DFT results

lithium oxide (Li$_{2}$O) in Pnma, at 4 GPa | HSE06 | theoretical band gap 8.03 eV [measured: Li2O (Fm-3m) at ambient pressure: optical gap = 6.6 eV (optical absorption)]
titanium palladium selenide (Ti$_{6}$PdSe$_{2}$) in P$\bar{6}$2m | PET-OMat-S (machine-learned potential) | elastic constant C44 64.74 GPa | Poisson's ratio (Hill average) 0.299 | longitudinal speed of sound in a polycrystal 5.839 km/s | transverse speed of sound in a polycrystal 3.127 km/s | elastic Debye temperature 409.1 K
intermetallic NbV$_{5}$ in P$\bar{3}$m1, -1% uniaxial strain along [0001] | MACE-MPA-0 (machine-learned potential) | volume 14.2 Å³ per atom
CsCl-type RuGa | GW (G0W0@PBEsol) | density of states within about 0.2 eV of the Fermi level 0.855 states/eV per atom | mean Fermi velocity 5.214 10⁵ m/s
NbRuMo6 in P4/mmm | PBEsol | reflectance at 589 nm 65.80 % | refractive index at 589 nm 4.029 | refractive index at 193 nm 0.842
Fe2Rh4InGa in P4/mmm | PBEsol | energy of formation -0.30 eV per atom
rubidium cesium niobium oxide (Rb$_{2}$CsNbO$_{4}$) in I$\bar{4}$2m | TASK | theoretical band gap 6.44 eV
VSn$_{3}$Se$_{5}$Te$_{3}$ in P3m1 | r2SCAN+rVV10 | density of states within about 0.4 eV of the Fermi level 0.364 states/eV per atom | spin polarisation near the Fermi level 39.71 % | largest spin moment on one atom 1.686 μB